formula	space group	case	theory	remark	result	measured
ZnMgSiO4	Pmc21, No. 26	Li at the Mg position (LiMg), 1 out of 4	r2SCAN	-	lattice constant a 2.767 Å; lattice constant b 4.947 Å; lattice constant c 9.246 Å; mean distance from the doped site to its 6 nearest neighbours 2.204 Å; change in volume per atom 0.334 %	-
MoWS4	Amm2, No. 38	vanadium at the W position, with 16.7% vanadium	r2SCAN+D3(BJ)	-	lattice constant a 3.183 Å; lattice constant b 12.33 Å; lattice constant c 5.492 Å; mean distance from the doped site to its 6 nearest neighbours 2.349 Å; change in volume per atom -1.326 %	-
Ti6Ta2Si5Ge3	Pm, No. 6	Nb at the Ta position (NbTa) (next to 3 Ge, 5 Si, 2 Ta and 2 Ti), 1 out of 4	r2SCAN	-	lattice constant a 8.753 Å; lattice constant b 3.609 Å; lattice constant c 8.770 Å; mean distance from the doped site to its 12 nearest neighbours 2.849 Å; change in volume per atom 0.027 %	-
InAsS4	I-4, No. 82	P at the As position (PAs), 1 out of 5	r2SCAN	-	lattice constant a 5.808 Å; lattice constant c 9.258 Å; mean distance from the doped site to its 4 nearest neighbours 2.045 Å; change in volume per atom -1.154 %	-
MoZr4Ge3	I4/mcm, No. 140	-	r2SCAN	-	lattice constant a 10.55 Å; lattice constant c 5.308 Å; density 7.625 g/cm³; mean distance to the nearest neighbour 2.732 Å; mean distance from Mo to its 6 nearest neighbours 2.662 Å	-
h-Al2Ti	-	Ag at the Al position (AgAl) (site 1 of 3), 1 out of 24	r2SCAN	-	lattice constant a 3.924 Å; lattice constant b 12.13 Å; lattice constant c 3.975 Å; mean distance from the doped site to its 12 nearest neighbours 2.821 Å; change in volume per atom 0.346 %	-
LiRbCl2	Cmcm, No. 63	-	HSE06	-	lattice constant a 4.148 Å; lattice constant b 14.50 Å; lattice constant c 7.262 Å	-
Mo4V	R-3m, No. 166	Nb at the vanadium position (Nb_V), 1 out of 7	r2SCAN	-	lattice constant a 4.421 Å; lattice constant c 13.53 Å; mean distance from the doped site to its 8 nearest neighbours 2.738 Å; change in volume per atom 0.895 %	-
SrWO4	C2/c	Lu substituting for Sr, 1 in 4	r2SCAN	-	lattice constant a 7.520 Å; lattice constant b 11.58 Å; lattice constant c 5.318 Å; mean distance from the doped site to its 8 nearest neighbours 2.371 Å; change in volume per atom -6.196 %	-
AlFe14Si	P4/mmm, No. 123	Ni at the Fe position (NiFe) (site 3 of 5), 1 out of 28	r2SCAN	-	lattice constant a 5.774 Å; lattice constant c 5.628 Å; mean distance from the doped site to its 8 nearest neighbours 2.480 Å; change in volume per atom 0.126 %	-
MoTa2Ti	Immm, No. 71	-	r2SCAN	-	lattice constant a 3.247 Å; lattice constant b 4.619 Å; lattice constant c 9.125 Å	-
YPdGe2	C2/m	Pt substituting for Pd, 1 in 8	r2SCAN	doubtful: the cells may differ in a second way, such as a distortion that only some of them made, so their differences needn't come from the stated change	lattice constant a 16.91 Å; lattice constant b 8.729 Å; lattice constant c 4.322 Å; change in volume per atom -0.131 %	-
stannite-type SnHgCu2Te4	-	Cd at the Sn position (CdSn), 1 out of 4	r2SCAN	-	lattice constant a 6.216 Å; lattice constant c 12.46 Å; mean distance from the doped site to its 4 nearest neighbours 2.800 Å; change in volume per atom -0.665 %	-
CrFr2Se2	Ibam, No. 72	Fe at the Cr position (FeCr), 1 out of 6	PBEsol	-	lattice constant a 7.459 Å; lattice constant b 14.56 Å; lattice constant c 6.655 Å; mean distance from the doped site to its 4 nearest neighbours 2.470 Å; change in volume per atom -0.602 %	-
Cs2TeI4	I4/mmm, No. 139	-	r2SCAN	-	lattice constant a 8.621 Å; lattice constant c 10.18 Å	-
Co4N	Pm-3m	P substituting for N, 1 in 8	r2SCAN	-	lattice constant a 3.729 Å; mean distance from the doped site to its 6 nearest neighbours 2.137 Å; change in volume per atom 1.925 %	-
MnLi3O4	Pmn21, No. 31	F at the O position (FO) (site 1 of 3), with 6.25% fluorine	HSE06	-	lattice constant a 6.245 Å; lattice constant b 5.422 Å; lattice constant c 4.938 Å; mean distance from the doped site to its nearest neighbour 1.904 Å; change in volume per atom 0.844 %	-
MgBi2O6	P42/mnm	Mo substituting for Mg, 1 in 4	r2SCAN	-	lattice constant a 4.890 Å; lattice constant c 9.959 Å; mean distance from the doped site to its 6 nearest neighbours 1.945 Å; change in volume per atom 4.040 %	-
CuCoGaO4	Imma	-	r2SCAN	not the ground state	lattice constant a 5.824 Å; lattice constant b 5.849 Å; lattice constant c 8.352 Å	-
Sr3InGaSn2	Imm2	-	r2SCAN	-	lattice constant a 4.545 Å; lattice constant b 4.979 Å; lattice constant c 20.16 Å; density 4.986 g/cm³; mean distance to the nearest neighbour 3.027 Å; mean distance from Sr to its 7 nearest neighbours 3.509 Å	-
vesignieite BaH2Cu3V2O10	C2/m, No. 12	P at the O position (P_O) (site 1 of 4), 1 out of 20	r2SCAN	not the ground state	lattice constant a 10.44 Å; lattice constant b 6.004 Å; lattice constant c 8.394 Å; mean distance from the doped site to its nearest neighbour 2.001 Å; change in volume per atom 6.649 %	-
Ni2MoSi2	P4/mbm, No. 127	-	r2SCAN	-	lattice constant a 6.733 Å; lattice constant c 2.611 Å; density 7.563 g/cm³; mean distance to the nearest neighbour 2.404 Å; shortest distance between two atoms 2.364 Å	-
Pb7STe6	P-1, No. 2	Na at the Pb position (NaPb) (site 4 of 4), 1 out of 14	r2SCAN	-	lattice constant a 4.528 Å; lattice constant b 7.918 Å; lattice constant c 13.65 Å; mean distance from the doped site to its 6 nearest neighbours 3.227 Å; change in volume per atom -0.554 %	-
NiAs-type SnAu	-	-	r2SCAN	-	lattice constant a 4.360 Å; lattice constant c 5.598 Å	a = 4.32, c = 5.52 Å (NiAs type)
Al2In3NP4	Cm, No. 8	-	r2SCAN	-	lattice constant a 12.98 Å; lattice constant b 3.928 Å; lattice constant c 9.494 Å	-
ZnCd2Mg2S5	Imm2, No. 44	-	r2SCAN	-	lattice constant a 4.016 Å; lattice constant b 4.019 Å; lattice constant c 28.56 Å	-
Mo4Ni3	Cmmm	Ti substituting for Mo (15-fold site), 1 in 16	r2SCAN	-	lattice constant a 4.746 Å; lattice constant b 8.196 Å; lattice constant c 4.784 Å; mean distance from the doped site to its 15 nearest neighbours 2.843 Å; change in volume per atom 0.201 %	-
Al2GaInN4	I-4, No. 82	-	r2SCAN	-	lattice constant a 4.569 Å; lattice constant c 9.041 Å	-
SnHoMg	I4/mmm, No. 139	-	PBEsol	-	lattice constant a 4.371 Å; lattice constant c 15.92 Å; density 6.725 g/cm³; mean distance to the nearest neighbour 3.078 Å; shortest distance between two atoms 3.049 Å	a = 4.358, c = 15.784 Å (powder X-ray diffraction)
1T-HfTe2	-	S at the Te position (STe), 1 out of 18	r2SCAN+D3(BJ)	-	lattice constant a 3.953 Å; lattice constant c 6.763 Å; mean distance from the doped site to its 3 nearest neighbours 2.539 Å; change in volume per atom -0.974 %	-
Ta3Ti3Ge4	C2, No. 5	As at the Ge position (AsGe) (site 2 of 3), 1 out of 12	r2SCAN	-	lattice constant a 9.545 Å; lattice constant b 9.649 Å; lattice constant c 3.501 Å; mean distance from the doped site to its 9 nearest neighbours 2.644 Å; change in volume per atom 0.018 %	-
Sn3Ge2	I-4m2, No. 119	-	r2SCAN	-	lattice constant a 4.399 Å; lattice constant c 31.10 Å	-